| Crystal | Space group | Case | Method | Remark | Result | measured |
|---|---|---|---|---|---|---|
| ordered SnTe1.25Se0.75 | P3m1, No. 156 | - | LDA | - | volume 27 Å³ per atom | - |
| Na2LiTlI4 | Cmmm, No. 65 | +0.5% equibiaxial strain in (010) | r²SCAN | - | volume 35 Å³ per atom | - |
| cubic manganese hexafluorozirconate | Fm-3m, No. 225 | - | TPSS | - | magnetic moment 0.6 μB per atom | - |
| Pt9Al2Sn | P-3m1, No. 164 | - | HSE06 | - | volume 15 Å³ per atom | - |
| SrCaNCl | R3m, No. 160 | - | MGGAC | doubtful | hole mass (harmonic mean over directions) 2.986 m_e | - |
| W2SnSeS4Te | Cm, No. 8 | - | HSE06 | - | calculated band gap 0.8 eV | - |
| Rb2TlTaSe4 | I-42m | - | r²SCAN+D3(BJ)-ATM | - | volume 34 Å³ per atom | - |
| SrHfO3 | R-3 | - | r²SCAN+D3(BJ) | - | mean electronic relative permittivity 3.629; long-wavelength refractive index (mean over directions) 1.905; birefringence (extraordinary less ordinary index) -0.089 | - |
| Rb2AgInF6 | Fm-3m, No. 225 | - | B1WC | - | calculated smallest direct gap 3.347 eV | - |
| CuAu-I-type MnPd | - | - | HSE06 | - | volume 15 Å³ per atom | volume = 14.84 Å³/atom (diffraction) |
| Ba3CaFe2O9 | P-3m1, No. 164 | - | LDA | - | magnetic moment 0.0 μB per atom | - |
| Ga7NAs6 | R3m, No. 160 | - | HSE06 | - | calculated band gap 0.0 eV | - |
| YSeO3F | P21/m, No. 11 | uniaxial strain ∥ [100]: +1.5%, transverse dimensions constant | HSE06 | - | calculated smallest direct gap 5.671 eV | - |
| ordered ZrS0.5SeTe0.5 | Cm, No. 8 | -1% axial strain in the [010] direction | rVV10 | without LO-TO splitting | highest zone-center phonon 286 cm⁻¹ | - |
| Ni5Al3 | Cmmm, No. 65 | +2% equibiaxial strain in (100) | r²SCAN | - | lattice constant a 6.386 Å; lattice constant b 7.539 Å; lattice constant c 3.800 Å; density 6.797 g/cm³; mean distance to the nearest neighbour 2.426 Å; shortest distance from Ni to its first shell of neighbours 2.376 Å | unstrained Ni5Al3 (Cmmm): density = 6.7 g/cm³ |
| ZrGeO4 (zirconium germanate) | Cmmm, No. 65 | - | r²SCAN | - | volume 11 Å³ per atom | ZrGeO4 (I41/a): volume = 10.41 Å³/atom (diffraction) |
| SrSnO3 | Cmcm | - | r²SCAN | - | density 6.347 g/cm³; mean distance to the nearest neighbour 2.173 Å; lattice constant a 3.194 Å; lattice constant b 10.80 Å; lattice constant c 7.719 Å; mean distance from the Sr site to its 8 nearest neighbours 2.602 Å | SrSnO3 (perovskite, Pnma): density = 6.434 g/cm³ (from unit-cell volume) |
| RbCrS2 | R3m | -1% biaxial strain in the (10-10) plane | PBEsol0 | - | largest spin moment on one atom 3.006 μB; energy relative to the unstrained cell 1.773 meV/atom; mean in-plane stress, positive in tension -1.380 GPa | - |
| MgNi | P4/mmm, No. 123 | - | PBEsol | - | density of states within about 0.2 eV of the Fermi level 0.381 states/eV per atom; mean Fermi velocity 5.919 10⁵ m/s | - |
| MnNiAl | P4/nmm, No. 129 | - | PBEsol | - | lowest optical phonon at the zone centre (negative if imaginary) 152.4 cm⁻¹ | - |
| PdPtSn2S8 | P-1, No. 2 | +2.4% equibiaxial strain in (100) | rev-vdW-DF2 | - | calculated smallest direct gap 0.734 eV | - |
| Cu2ZnSnSeTe3 | Cm, No. 8 | biaxially strained by +3% in the (001) plane, cell otherwise fixed | HSEsol | - | energy relative to the unstrained cell 17.35 meV/atom; mean in-plane stress, positive in tension 3.262 GPa | - |
| Sr2IrBiO6 | P-1 | - | PBEsol | not the ground state | magnetic moment 0.1 μB per atom | - |
| LaZnGa | P63/mmc | - | PBEsol | - | volume 22 Å³ per atom | - |
| RuCuAl4 | P3m1 | - | PBEsol | - | density of states within about 0.2 eV of the Fermi level 0.546 states/eV per atom; shear modulus (Hill average) 64.35 GPa; Young's modulus (Hill average) 162.9 GPa; elastic constant C11 207.3 GPa; elastic constant C12 70.23 GPa; elastic constant C13 72.01 GPa | - |
| Cd5Se3Te2 | Imm2 | - | evGW@r²SCAN | - | calculated smallest direct gap 1.399 eV | CdSe0.6Te0.4 (hexagonal, P63mc): band gap = 1.55 eV (film, optical absorption) |
| Sc3Ti3Ru2Al4 | I4/mmm, No. 139 | - | HSE06 | - | volume 17 Å³ per atom | - |
| In4Al3NP6 | R3m, No. 160 | keeping the Ga4Al3NP6 lattice | PBEsol | without LO-TO splitting | highest zone-center phonon 584 cm⁻¹ | - |
| MgCdZn2Te4 | P-4m2 | - | PBEsol | - | electron effective mass 0.10 electron masses | - |
| ordered Ta0.5Nb0.5Co3 | Fm-3m, No. 225 | - | vdW-DF-cx | - | bulk modulus 265 GPa | - |
| Cu3Au-type PtNi3 | - | +2% equibiaxial strain in (110) | PBEsol | - | lowest optical phonon at the zone centre (negative if imaginary) 145.8 cm⁻¹ | - |
| Cs3RbHFBr2 | Pm, No. 6 | - | r²SCAN+D3(BJ) | - | mean electronic relative permittivity 2.535; long-wavelength refractive index (mean over directions) 1.592 | - |